First-principles data

Crystal, Space group, System, observed, Functional, Remark, Result
CrPt4, I4/m, -, -, LDA, not the ground state, density of states N(E) averaged over approximately EF ± 0.2 eV 1.567 states/eV per atom; spin polarisation near the Fermi level 24.20 %; maximum local spin moment 2.300 Bohr magnetons
Ag2Cu2Ru3, I4mm, -, -, TPSS, -, density of states N(E) averaged over approximately EF ± 0.2 eV 0.989 states/eV per atom
CrP4V3, Pm, "+2% biaxial strain parallel to (001), zero out-of-plane strain", -, r²SCAN+rVV10, -, density of states N(E) averaged over approximately EF ± 0.2 eV 0.535 states/eV per atom
Ag4La5Sn, P4/mmm, sheared by +2.25% between the [110] and [001] axes, -, r2SCAN, -, density of states N(E) averaged over approximately EF ± 0.2 eV 0.895 states/eV per atom; elastic strain energy 0.895 meV atom⁻¹; shear stress τ 0.448 GPa
CdSe, Fm-3m, +1.5% uniaxial strain along [001], -, OFR2, -, density of states N(E) averaged over approximately EF ± 0.2 eV 0.251 states/eV per atom; average Fermi velocity 3.548 10⁵ m/s; elastic strain energy 1.208 meV atom⁻¹; uniaxial normal stress (compression negative) 1.414 GPa
F5OZr2, Imm2, in the unit cell of Ti2OF5, -, LAK, -, density of states N(E) averaged over approximately EF ± 0.2 eV 0.590 states/eV per atom
BaMg2Si2Sr, P4mm, "-3.6% [100] uniaxial strain, lateral dimensions fixed", -, SCAN, -, density of states N(E) averaged over approximately EF ± 0.2 eV 0.070 states/eV per atom
Ni9Pt, P-6m2, FM spin arrangement, -, BEEF-vdW, -, density of states N(E) averaged over approximately EF ± 0.2 eV 2.028 states/eV per atom; spin polarisation near the Fermi level -83.65 %; maximum local spin moment 0.696 Bohr magnetons
Co2PdPt, P3m1, -, -, LDA, -, density of states N(E) averaged over approximately EF ± 0.2 eV 0.878 states/eV per atom; average Fermi velocity 3.822 10⁵ m/s; spin polarisation near the Fermi level -47.29 %; maximum local spin moment 1.780 Bohr magnetons; mL (most magnetic element) 0.102 Bohr magnetons
LaNiPt2, P4/mmm, -, -, PBEsol, -, density of states N(E) averaged over approximately EF ± 0.2 eV 0.775 states/eV per atom; average Fermi velocity 3.335 10⁵ m/s; VRH shear modulus G 58.18 GPa; Hill-averaged Young's modulus 155.1 GPa; elastic stiffness c11 212.4 GPa; elastic stiffness c12 120.1 GPa
AsPdRh, P-62m, -, -, revTPSS, -, density of states N(E) averaged over approximately EF ± 0.2 eV 0.278 states/eV per atom
Heusler AlCo2Nb, Fm-3m, -, ordered moment = 0.67 μB (for Co), PBEsol, -, density of states N(E) averaged over approximately EF ± 0.2 eV 0.377 states/eV per atom; average Fermi velocity 2.961 10⁵ m/s; spin polarisation near the Fermi level 41.80 %; maximum local spin moment 0.994 Bohr magnetons
AuZn, P4/mmm, in the unit cell of TaAu, -, mBEEF, -, density of states N(E) averaged over approximately EF ± 0.2 eV 0.290 states/eV per atom; average Fermi velocity 12.04 10⁵ m/s
beta-Si2U, -, "(10-10) biaxial strain, ε = +2%", -, MS-B86bl, -, density of states N(E) averaged over approximately EF ± 0.2 eV 1.616 states/eV per atom; average Fermi velocity 1.869 10⁵ m/s; spin polarisation near the Fermi level 48.23 %; maximum local spin moment 1.633 Bohr magnetons; elastic strain energy 6.604 meV atom⁻¹; mean in-plane stress (negative in compression) 3.188 GPa
CCrWZr, P-6m2, in the unit cell of ZrTaCrC, -, TPSS, -, density of states N(E) averaged over approximately EF ± 0.2 eV 1.109 states/eV per atom
MgHfTiAg, P4mm, -, -, r2SCAN, -, density of states N(E) averaged over approximately EF ± 0.2 eV 0.456 states/eV per atom; average Fermi velocity 4.090 10⁵ m/s